Computed values

HSE06@PBE predicts that zircon-type ZrSiO$_4$(110) surface (d$_{slab}$ = 4.6 Å) has a calculated E$_g$ of 6.03 eV. As measured, bulk ZrSiO4 (I41/amd) has a band gap of 7.1 eV (estimate from synchrotron-excited luminescence spectra).
PW91 gives β-SbO$_2$(001) surface [C2/c, #15] (d$_{slab}$ = 9.2 Å) a calculated E$_g$ of 0.00 eV. Measurements on bulk SbO2 (phase not stated) find an optical gap of 2.95 eV (UV spectroscopy).